BaCaSn3 (Cmce): calculated and measured properties

### Volume
| source | value | notes |
|---|---|---|
| lab | 32.46 Å³/atom | 293 K, diffraction |
| r²SCAN | 33.2 Å³/atom | calculated |